Simulation summary

r²SCAN+U predicts that Tb3NiAlO7 (P63) has an E_f of -3.35 eV per atom.

DFT (r2SCAN) predicts that Ru2TiAl (P4/mmm) has an E_f of -0.83 eV per atom.

optB86b-vdW gives triclinic CuAu7(SeO3)8 (P1) an E_f of -0.52 eV per atom.

r²SCAN+rVV10 predicts that tetragonal CaAl2Te4 (I422) has an E_f of -0.90 eV per atom.

DFT (r2SCAN) predicts that orthorhombic PdAl3 (Cmcm) has an E_f of -0.46 eV per atom.

DFT (r2SCAN) gives cubic Nb5Ru3 (Im-3m) an E_f of -0.28 eV per atom.

HSE06+D3 gives triclinic Au4InSb4P8F47 (P1) an E_f of -2.26 eV per atom.

DFT (r2SCAN) gives Li5Ba6Cu5CdGe4Si2S24 (P1) an E_f of -1.24 eV per atom.

r²SCAN+rVV10 predicts that cubic Na7TlCl8 (Fm-3m) has an E_f of -2.00 eV per atom.

r²SCAN+rVV10 predicts that CsRbSn2I5Br (Pmc21) has an E_f of -1.08 eV per atom.

r²SCAN+rVV10 predicts that orthorhombic PbIn2S4 (Pnma) has an E_f of -0.77 eV per atom.

DFT (r2SCAN) predicts that rhombohedral FeIn31O48 (R-3) has an E_f of -1.84 eV per atom.

r²SCAN+rVV10 predicts that K3Na(TeO3)2 (P-3) has an E_f of -1.67 eV per atom.

hybrid DFT (HSE06) gives triclinic TaMoO4 (P-1) an E_f of -2.38 eV per atom.

DFT (r2SCAN) gives orthorhombic ZnHfTiO5 (Pmma) an E_f of -3.02 eV per atom.

DFT (r2SCAN) predicts that orthorhombic Li4Co2Al5 (Cmcm) has an E_f of -0.26 eV per atom.

r²SCAN+rVV10 predicts that orthorhombic silicon disulfide (SiS2) (Fdd2) has an E_f of -0.74 eV per atom. Experimentally, SiS2 (Ibam) has a formation enthalpy of -250 kJ/mol (298 K, thermochemical tables).

DFT (r2SCAN) predicts that cubic NiCuAl2 (Fm-3m) has an E_f of -0.47 eV per atom.

DFT (r2SCAN) gives monoclinic KTlBa5Nb8O26 (P2) an E_f of -2.97 eV per atom.

DFT (r2SCAN) gives orthorhombic TiTaGe4 (F222) an E_f of -0.28 eV per atom.

DFT (r2SCAN) gives MnIr4Ga3 (Im-3m) an E_f of -0.49 eV per atom.

r²SCAN+rVV10 predicts that cubic ordered Cd0.875Zn0.125Te (F-43m) has an E_f of -0.51 eV per atom.

r²SCANh predicts that triclinic Ca15Zn4GeO20 (P1) has an E_f of -2.73 eV per atom.

DFT (r2SCAN) gives pseudobrookite Sc2TiO5 an E_f of -3.66 eV per atom.

hybrid DFT (HSE06) gives Cu2Zn3SiS6 (P31m) an E_f of -0.77 eV per atom.

DFT (r2SCAN) predicts that tetragonal Ho5Os4Ge10 (P4/mbm) has an E_f of -0.60 eV per atom.

DFT (r2SCAN) predicts that ScHfAl (Cmmm) (no spin) has an E_f of -0.26 eV per atom.

DFT (r2SCAN) gives orthorhombic NbReSi2 (Pbam) an E_f of -0.43 eV per atom.

DFT (r2SCAN) gives tetragonal Lu2OCl4 (P42/n) an E_f of -2.79 eV per atom.

DFT (r2SCAN) gives rhombohedral Y12Hf15N28 (R3m) an E_f of -1.95 eV per atom.

r²SCAN+rVV10 gives monoclinic In4SnSe2S6 (Cm) an E_f of -0.68 eV per atom.

DFT (r2SCAN) predicts that VGe2 (I4/mmm) has an E_f of -0.08 eV per atom.